Computed values

* BaAlInPo4 in P422, no. 89: DFT (r2SCAN) volume 40 Å^3/atom
* Ta2Co2Al in P4/mbm, no. 127: DFT-PBEsol volume 14 Å^3/atom
* Ga5N3O3 in Pmm2, no. 25: DFT (r2SCAN) volume 12 Å^3/atom
* KCuH3 in P63/mmc, no. 194: rVV10 volume 13 Å^3/atom
* Cs2RbTaS2Se2 in Fmm2: DFT-PBEsol volume 36 Å^3/atom
* YGa in Cmcm, +1% uniaxial strain along [100]: hybrid DFT (HSE06) volume 24 Å^3/atom [measured: unstrained YGa (Cmcm): volume 23.79 Å³/atom (diffraction)]
* Ti2Ni4ZnAl in P-3m1, no. 164, [1-100] axis strained uniaxially by -3.6%: HISS volume 13 Å^3/atom
* CuGeSiP3 in Cm, no. 8: DFT (r2SCAN) volume 18 Å^3/atom
* W4NiGaS8 in F-43m, no. 216: DFT-PBEsol volume 17 Å^3/atom
* PtCuZn4 in C2/m: r2SCAN+SOC volume 14 Å^3/atom
* CsY2TlTe4 in P-6m2, no. 187, (0001) biaxial strain, ε = +1.2%: PET-OMat-S (machine-learned potential) volume 38 Å^3/atom
* β-brass (CuZn), (111) biaxial strain, ε = +1.5%: DFT (LDA) volume 12 Å^3/atom [measured: unstrained CuZn (Pm-3m): volume 12.77 Å³/atom (diffraction)]
* Ta4HfW5 in P4/mmm, no. 123: DFT-PBEsol volume 17 Å^3/atom
* RuMn3Ag2 in Pm, no. 6: DFT-PBEsol volume 14 Å^3/atom
* Ga5NPAs3 in P1, no. 1, ordering with P1 symmetry, 40% of pairs unlike: hybrid DFT (HSE06) volume 20 Å^3/atom
* V2CrIr9 in P4/mmm: hybrid DFT (HSE06) volume 14 Å^3/atom